FeBa<sub>2</sub>F<sub>6</sub> [#139]; DFT-PBEsol; net moment 0.44 μB per atom
Al<sub>4</sub>AgPt<sub>2</sub>Ir [#47]; MACE-MPA-0 (machine-learned potential); energy of formation -0.71 eV per atom
Zr2S3 [C2/m], -0.75% uniaxial strain along [100]; DFT-PBEsol; density of states within about 0.2 eV of the Fermi level 0.439 states/eV per atom; energy relative to the unstrained cell 0.406 meV/atom; uniaxial stress, positive in tension -0.921 GPa
In<sub>5</sub>P<sub>4</sub>Sb [#119], [001] axis strained by +1.5%, remaining dimensions unchanged; DFT-r2SCAN; mean distance to the nearest neighbour 2.608 Å; shortest distance from Sb to its first shell of neighbours 2.783 Å; longest distance from Sb to its first shell of neighbours 2.783 Å
La6GdSe8 [Fm-3m], -3.6% biaxial strain in the (001) plane, other dimensions held; DFT-PBEsol; density of states within about 0.4 eV of the Fermi level 0.746 states/eV per atom; spin polarisation near the Fermi level -37.68 %; largest spin moment on one atom 6.898 μB; energy relative to the unstrained cell 46.97 meV/atom; mean in-plane stress, positive in tension -8.107 GPa
SnNbZr<sub>2</sub>S<sub>8</sub> [#10]; HSE06+D3(BJ); energy of formation -1.33 eV per atom
Ir<sub>4</sub>Nb<sub>3</sub>HfCa<sub>2</sub> [#21]; DFT (LDA); density of states within about 0.2 eV of the Fermi level 0.400 states/eV per atom
Sn3Si [Imm2], at 1.5 GPa; DFT-r2SCAN; volume 30.2 Å³ per atom
ZrW<sub>3</sub>S<sub>8</sub> [#187], fixed W<sub>3</sub>VS<sub>8</sub> cell; BEEF-vdW; density of states within about 0.4 eV of the Fermi level 0.148 states/eV per atom
Mn4Fe2PbGa [P-4m2]; DFT-PBEsol (remark: not the ground state; doubtful: the cells may be in different spin or electronic states, so their differences needn't come from the stated change); net moment 1.34 μB per atom
NiAuS<sub>2</sub> [#13]; DFT-r2SCAN; energy of formation -0.27 eV per atom
InSeCl<sub>7</sub> [#1], 3 GPa; HSE06+D3; theoretical band gap 4.17 eV
Au4In3Sn3 [P2/c]; DFT-r2SCAN; energy of formation -0.12 eV per atom
iron mononitride (FeN) [#216], fixed ZnN cell; DFT-r2SCAN (remark: doubtful: the run may have ended in a false, metastable or unconverged electronic or spin state); elastic constant C11 -406.4 GPa; elastic constant C12 -494.5 GPa
La2PdPtIn2N2 [P21/m]; DFT-PBEsol; density of states within about 0.4 eV of the Fermi level 0.347 states/eV per atom
NbAu<sub>3</sub>S<sub>2</sub>Se<sub>2</sub> [#35]; DFT-PBEsol; bulk modulus 40 GPa
IrFe<sub>6</sub>Si [#166]; DFT-PBEsol; volume 11.4 Å³ per atom
Ru<sub>2</sub>ZrHfN<sub>4</sub> [#156]; r2SCAN+D3(BJ) (remark: doubtful: it includes the strain energy of another functional's geometry); energy of formation -0.70 eV per atom
HgAg<sub>2</sub>GeSOTe<sub>2</sub> [#1], +0.5% (001) biaxial strain; DFT-r2SCAN (remark: doubtful: it relaxed to a cell whose proportions differ from the given one's by over 8%); volume 24.5 Å³ per atom
AuIrBa<sub>2</sub> [#160], +1.2% (0001) biaxial strain; DFT-r2SCAN; strain normal to the (0001) plane -0.617 %
indium tantalate (InTaO<sub>4</sub>) [#5]; LC-ωPBE (remark: doubtful: it includes the strain energy of another functional's geometry); energy relative to the P2/c order 44.02 meV/atom
GaAg<sub>8</sub> [#139]; vdW-DF2; energy of formation 0.02 eV per atom
Lu3TlC [Pm-3m]; DFT-r2SCAN; lattice constant a 4.761 Å; density 11.41 g/cm³; mean distance to the nearest neighbour 2.578 Å
manganese tetraboride (MnB<sub>4</sub>) [#58], [001] axis strained uniaxially by -0.75%; DFT-PBEsol; density of states within about 0.2 eV of the Fermi level 0.198 states/eV per atom; spin polarisation near the Fermi level -11.96 %; largest spin moment on one atom 0.541 μB; energy relative to the unstrained cell 0.629 meV/atom; uniaxial stress, positive in tension -3.476 GPa
In4AlAs2Sb3 [Imm2]; PET-MAD-S 1.6 (machine-learned potential) (remark: without LO-TO splitting); top optical phonon 321 cm⁻¹
Ni<sub>3</sub>Pt<sub>2</sub>Mn [#47]; TM; density of states within about 0.2 eV of the Fermi level 1.139 states/eV per atom; spin polarisation near the Fermi level -16.37 %; largest spin moment on one atom 3.320 μB
V7Mo2 [C2/m], at 4 GPa; optB88-vdW; theoretical band gap 0.00 eV
C10H8N2S2 [P21/c]; PBEsol+D3; theoretical smallest direct gap 3.076 eV
ZrK<sub>2</sub>F<sub>4</sub>Br<sub>2</sub> [#139]; DFT (LDA); volume 21.9 Å³ per atom
AlMn<sub>4</sub>Ti [#216]; DFT (LDA); density of states within about 0.2 eV of the Fermi level 1.324 states/eV per atom
VPbO2 [R-3m]; MACE-MPA-0 (machine-learned potential) (remark: doubtful: the cell is unstable against strain in DFT); elastic constant C11 193.2 GPa; elastic constant C12 153.1 GPa; elastic constant C13 8.15 GPa; elastic constant C33 151.1 GPa; elastic constant C44 -8.43 GPa
Pt<sub>3</sub>Co [#221], parallel spins; AM05; volume 13.9 Å³ per atom [experimental value: Pt3Co (Pm-3m): volume = 14.06 Å³/atom (diffraction)]